DFT results

Calculations on Pd4Cu (I4/mmm) with GGA-PBEsol yield a volume of 13.9 Å³ per atom.
With r2SCAN+U, we obtain for KNaMnO2 (C2/m) a volume of 17.6 Å³ per atom.
Calculations on NbMnPd6 (P4/mmm) with r²SCAN yield a volume of 15.1 Å³ per atom.
Calculations on Pb2ZrTiO6 (P4mm) with r²SCAN yield a volume of 13.8 Å³ per atom.
With r²SCAN, we obtain for CrV2Te4 (Cm) a volume of 24.8 Å³ per atom.
With r²SCAN, we obtain for CdGa4Sb4S (R3m) a volume of 28.2 Å³ per atom.
With r²SCAN, we obtain for CuAuS (Pbcm) a volume of 20.2 Å³ per atom.
Calculations on Mg2IrAl (P63/mmc) with r²SCAN yield a volume of 17.4 Å³ per atom.
Calculations on ErOI (P4/nmm) with HSE06+D3 yield a volume of 21.9 Å³ per atom.
With r²SCAN, we obtain for AgMg2GaSe4 (Pmn21) a volume of 25.7 Å³ per atom.
Calculations on T2-MgAl2C2 (P-3m1) with r2SCAN+rVV10 yield a volume of 11.3 Å³ per atom. As measured, it has a volume of 11.49 Å³/atom (298 K, diffraction).
Calculations on zinc-blende ZnS (F-43m) with HSEsol yield a volume of 19.3 Å³ per atom. Experiment gives it a volume of 19.78 Å³/atom (diffraction).
Calculations on CrP (Pnma) with r²SCAN yield a volume of 13.9 Å³ per atom. When it is measured, the volume is 12.47 Å³/atom (diffraction).
Calculations on NaMn3(CO3)4 (P-1) with r2SCAN+U yield a volume of 10.3 Å³ per atom.
With r²SCAN, we obtain for Sr2CaGe2N2 (P21/m) a volume of 21.3 Å³ per atom.
Calculations on Ca3Sn5 (Cmcm) with r²SCAN yield a volume of 28.3 Å³ per atom.
Calculations on Y2Pd4P3 (I-4m2) with r²SCAN yield a volume of 17.6 Å³ per atom.
Calculations on CuZn2GaSe4 (I-4) with HSE yield a volume of 22.6 Å³ per atom.
Calculations on La2Pd6Sb (R-3m) with r²SCAN yield a volume of 20.2 Å³ per atom.
Calculations on YMgAu (P-62m) with r²SCAN yield a volume of 22.6 Å³ per atom.
With rev-vdW-DF2, we obtain for Sr2PtGa (R3m) a volume of 33.0 Å³ per atom.
With r²SCAN, we obtain for Na2MgTl (F-43m) a volume of 25.5 Å³ per atom.
Calculations on CuCrTeO6 (P42nm) with r2SCAN+U yield a volume of 10.3 Å³ per atom.
Calculations on Hg2GeSiP4 (I-4) with r2SCANh yield a volume of 21.6 Å³ per atom.
Calculations on Ba2Zn3In5 (Ibam) with r²SCAN yield a volume of 26.5 Å³ per atom.
Calculations on ScTi3N4 (Pm-3m) with r²SCAN yield a volume of 9.9 Å³ per atom.
With r²SCAN, we obtain for kesterite-type Cu2ZnSiTe4 a volume of 26.6 Å³ per atom.
Calculations on pseudobrookite-type Al2TiO5 with r²SCAN yield a volume of 10.2 Å³ per atom.
Calculations on TcCoSi4 (I4/mcm) with r²SCAN yield a volume of 13.1 Å³ per atom.
Calculations on Mn3FeCo4 (P4/mmm) with r²SCAN yield a volume of 11.5 Å³ per atom.
Calculations on Zr3SnO8 (P2) with r²SCAN yield a volume of 12.3 Å³ per atom.
Calculations on beta-GaO(OH) with r²SCAN yield a volume of 7.9 Å³ per atom. In the lab, GaO(OH) (Pnma) shows a volume of 8.22 Å³/atom (293 K, diffraction).